First-principles data

| crystal | symmetry | case | method | remark | result | experiment |
|---|---|---|---|---|---|---|
| HgV$_4$O$_{10}$ | #12 | neutral O monovacancy (v$_\text{O}$), O-rich limit | DFT-r2SCAN | - | formation energy 2.48 eV | - |
| Sr$_2$NiTeO$_6$ | #2 | - | DFT-r2SCAN | - | net magnetic moment 0.00 μB/atom | - |
| AcHf$_4$N$_6$ | #63 | - | DFT-r2SCAN | - | volume 13.2 Å³/atom | - |
| Ti$_5$VRh$_6$ | #123 | - | DFT-r2SCAN | - | shear modulus 61 GPa; Young's modulus 165 GPa | - |
| triiron tetraselenide | #12 | - | DFT-r2SCAN | - | largest atomic moment 3.27 μB; magnetisation 0.00 T; size of the spin polarisation at Fermi level 0.00 %; lead of parallel spins over the best other order -162 meV per magnetic atom | ordered moment 2.89 μB (monoclinic Cr3S4 type, powder, for Fe, 4.2 K, neutron diffraction), saturation magnetisation 0.101 T (monoclinic, NiAs type with ordered vacancies, single crystal, 90 K, torque) |
| Sr16Sc15InO40 | Cm | - | DFT-r2SCAN | - | net magnetic moment 0.00 μB/atom | - |
| Ga$_4$As$_3$N | #215 | - | r2SCAN+rVV10 | - | density 5.60 g/cm³; energy above competing phases 219 meV/atom; cohesive energy 3.55 eV/atom; states at Fermi level 0.05 per eV per atom | - |
| α-Sm2S3 | Pnma | - | the study of doping limits (r2SCAN, against HSE06's band edges) | - | n-type doping limit below the conduction-band bottom -1.66 eV; p-type doping limit above the valence-band top 0.13 eV | - |
| GaAl2As3 | Cc | - | DFT-r2SCAN | no self-trapped carrier was found | hole self-trapping energy 0.00 eV | - |
| MgZrIn2 | I4/mmm | (001) surface | DFT-r2SCAN | - | adsorption energy of whole H2 in r2SCAN -0.37 eV | - |
| Sc$_2$PtSi$_3$ | #69 | - | DFT-r2SCAN | - | shear modulus 65 GPa; Young's modulus 166 GPa | - |
| (20$\bar{1}$)-oriented Sc$_7$Mg$_5$ surface | #8 | - | DFT-r2SCAN | on the Mg side of (20−1), next to Sc | barrier to splitting adsorbed H2 in r2SCAN 0.01 eV; energy of H2's fragments side by side in r2SCAN -2.11 eV; transition-state energy for splitting H2 in r2SCAN -0.22 eV | - |
| gamma-tellurium dioxide | #19 | - | DFT-HSE06 | - | calculated least direct gap 4.47 eV; calculated band gap with spin-orbit coupling 4.11 eV | TeO2 (alpha-TeO2 (paratellurite), P41212): smallest direct gap 3.79 eV (powder, diffuse reflectance spectroscopy); TeO2 (α, P41212): optical gap 3.75 eV |
| MoCrC | P21/c | - | DFT-r2SCAN | - | net magnetic moment 0.00 μB/atom | - |
| Hf2SnN MAX phase | P63/mmc | dilute Cu solute | DFT-r2SCAN | - | heat of solution of Cu -0.07 eV; heat of solution of Cu at saturation 0.02 eV; change of volume by one atom of Cu -6.1 Å³; excess of the heat at saturation over that from the element 0.09 eV | - |
| Ti$_2$Cr$_2$C$_3$ | #166 | - | DFT-r2SCAN | - | bulk modulus 161 GPa | - |
| LaYO$_2$(O$_2$) | #8 | Cd on the Y site (Cd$_\text{Y}$) | the study of a defect (r2SCAN, against HSE06's band edges, with one trapped carrier's self-interaction removed) | - | defect's formation energy in mid-gap, under the growth that favours it -0.25 eV | - |
| ilmenite-type lithium metaarsenate | #148 | - | DFT-r2SCAN | - | formation energy -1.72 eV/atom | - |
| Fe$_5$Co$_4$ | #139 | - | DFT-r2SCAN | 54% if the elements aren't told apart | share of the equilibrium shape on its main form of face 33 % | - |
| NH3BH3 | Cmc21 | - | r2SCAN+rVV10 | - | formation energy -0.31 eV/atom | - |
| Ba2Pd9Sb3 | C2/c | (11-1) surface | DFT-PBEsol | - | work function 3.31 eV | - |
| ZnInAsTe | #160 | - | DFT-HSE06 | - | formation energy -0.47 eV/atom | - |
| Cr3Pd13 | Amm2 | (111) surface | DFT-r2SCAN | - | adsorption energy of whole H2S in r2SCAN -0.77 eV | - |
| CoAl$_6$Si$_2$ | #189 | - | DFT-r2SCAN | - | bulk modulus 104 GPa | - |